crystal; symmetry; case; functional; remark; result; experiment
monoclinic SnGeSi; C2/m, no. 12; -; HSE; -; computed minimum direct energy gap 0.850 eV; -
Ga2SSeTe; Cm; -; DD-RSH-CAM; -; computed minimum direct energy gap 1.913 eV; -
cubic ordered Ga0.25Al0.75N; P-43m, no. 215; +0.75% biaxial strain in the (111) plane; B3LYP; -; computed minimum direct energy gap 5.203 eV; Ga0.25Al0.75N (alloy, wurtzite, P63mc): band gap = 5.25 eV (film, 300 K, deep-UV photoluminescence)
rhombohedral Be2Zn2Se3Te; R3m, no. 160; -; M06-SX; -; computed minimum direct energy gap 2.108 eV; -
rhombohedral Na3LuF6; R3, no. 146; -; HSE; -; computed minimum direct energy gap 8.531 eV; -
monoclinic Sr2Ga2Al2TeS7; Cm, no. 8; +2.4% uniaxial strain along [100], other dimensions held; r²SCAN0; -; computed minimum direct energy gap 4.712 eV; -
rhombohedral Mo2SSeTe2; R3m, no. 160; +2.4% biaxial strain in the (0001) plane; HSE; -; computed minimum direct energy gap 1.071 eV; -
monoclinic ordered Ba0.2Ca0.8Te; C2/m, no. 12; -3% biaxial strain in the (001) plane; TM; -; computed minimum direct energy gap 1.905 eV; -
ZnO; F-43m; -; DFT-LDA; -; computed minimum direct energy gap 0.630 eV; band gap = 3.27 eV (zinc blende)
rhombohedral Y2In2AlN5; R-3m, no. 166; +3% shear strain between [0001] and [11-20]; HSE; -; computed minimum direct energy gap 2.606 eV; -
tetragonal Al4NAs2Sb; I-4, no. 82; -; r²SCAN+rVV10; -; computed minimum direct energy gap 0.519 eV; -
monoclinic PNO2Cl6; C2/m, no. 12; -; HSE06+D3(BJ); -; computed minimum direct energy gap 2.288 eV; -
rhombohedral Na2PbCdCl6; R3, no. 146; +1.5% uniaxial strain along [1-100]; HSE12; -; computed minimum direct energy gap 5.138 eV; -
rhombohedral PbGeSeTe; R3m, no. 160; on the lattice of PbSnSeTe; HSE; -; computed minimum direct energy gap 1.091 eV; -
trigonal Ga3PAs2; P3m1, no. 156; +1.5% uniaxial strain along [0001], other dimensions held; LDA+SOC; -; computed minimum direct energy gap 0.401 eV; -
Al2BAs3; P3m1; at 3 GPa; HSE; -; computed minimum direct energy gap 1.339 eV; -
trigonal K2CuIrH6; P-3m1, no. 164; +1% biaxial strain in the (0001) plane; evGW0@PBEsol; -; computed minimum direct energy gap 3.736 eV; -
monoclinic CsNaZnO2; C2/c, no. 15; -; GGA-PBEsol; -; computed minimum direct energy gap 2.226 eV; -
rhombohedral SrPbF4; R-3m, no. 166; -; mBJ; -; computed minimum direct energy gap 6.567 eV; -
tetragonal Li2CdSnSe4; I-42m, no. 121; -; GGA-PBEsol; -; computed minimum direct energy gap 1.175 eV; Li2CdSnSe4 (Pna21): band gap = 2.2 eV (powder, diffuse reflectance)
orthorhombic HOF; P2_12_12_1, no. 19; at 2 GPa; DD-RSH-CAM; -; computed minimum direct energy gap 11.71 eV; -
trigonal Rb2HfCl6; P-3m1, no. 164; -; GW (G₀W₀@HSE06); -; computed minimum direct energy gap 7.304 eV; -
tetragonal Tl2CdGeS4; I-42m, no. 121; -; evGW0@PBEsol; -; computed minimum direct energy gap 1.860 eV; -
monoclinic In4SiO8; C2/m, no. 12; -; HSE; -; "computed minimum direct energy gap 2.880 eV; G_VRH 38.71 GPa; polycrystalline Young's modulus (Hill) 102.8 GPa; Hill-averaged Poisson ratio 0.328; aggregate compressional wave velocity VP 5.009 km s⁻¹; transverse elastic wave velocity in the polycrystal 2.536 km s⁻¹"; -
AgAlSe2; P-4m2; -0.75% biaxial strain in the (001) plane; HSE; -; computed minimum direct energy gap 1.874 eV; unstrained AgAlSe2 (chalcopyrite, I-42d): band gap = 2.55 eV
tetragonal Ag2BiGaS4; I-4, no. 82; -; r²SCAN; -; computed minimum direct energy gap 1.974 eV; -
Be2SnSiP4; I-4; -; GGA-PBEsol; -; computed minimum direct energy gap 1.142 eV; -
tetragonal Ag2WS4; I-42m, no. 121; on the lattice of Ag2WSe4; BEEF-vdW; doubtful: it relaxed to a cell whose proportions differ from the given one's by over 8%; computed minimum direct energy gap 1.757 eV; -
rhombohedral Hg2Zn5STe6; R3m, no. 160; -; HSE; -; computed minimum direct energy gap 0.520 eV; -
monoclinic LiN3; C2/m, no. 12; -; r²SCAN; -; computed minimum direct energy gap 4.558 eV; -
ZrSnO4; I-4m2; -; DFT-LDA; -; computed minimum direct energy gap 3.623 eV; -
tetragonal Na2LiGaI4; I4/mmm, no. 139; -; WC; -; computed minimum direct energy gap 1.765 eV; -